DFT results

Compound, Space group, Functional, G-modulus [GPa], E-modulus [GPa], measured
FeTi3TaO10, Imma, r2SCAN+U, 59, 160, -
Ca2MgSe2F2, R-3m, r²SCAN, 40, 101, -
In3Te2, #166, r2SCAN+rVV10, 21, 52, -
WMo2Ni3Pd3, #59, r²SCAN, 99, 262, -
Sc2Zr3MoN6, #65, PBEsol, 153, 385, -
ZrGe2Te4, #65, r2SCAN+rVV10, 31, 75, -
LiMg2Zn3Be3ScSe10, #6, r²SCAN, 24, 62, -
Zr15WN16, #229, r²SCAN, 159, 398, -
Ti4C2O, #12, r²SCAN, 120, 299, -
LiSr3YMg7N8, #156, r²SCAN, 78, 188, -
PtTh2N2, #164, r2SCAN+rVV10, 51, 137, -
BiCu2SbS4, #8, r2SCAN+D4, 22, 56, -
MnSnSi2O6, C2/c, r2SCAN+U, 44, 116, -
HfReSi, P-62m, r²SCAN, 148, 365, -
divanadium pentoxide, #85, r2SCAN+D4, 35, 79, -
Ca3Mg5F16, #15, r2SCAN+rVV10, 48, 124, -
CuZn2AlS4, #121, r²SCAN, 37, 96, -
CsTh2Te3, #123, r²SCAN, 33, 80, -
příbramite (copper antimony diselenide), -, r²SCAN, 23, 59, Young's modulus = 53 GPa
PtTi5O12, #13, r2SCAN+U, 99, 259, -
CuAlBPN4, #82, r2SCAN+rVV10, 162, 406, -
NiTi4S8, #216, r²SCAN, 38, 99, -
strontium thioindate, #70, r²SCAN, 20, 51, -
LiZr2Zn3, R-3m, r²SCAN, 50, 128, -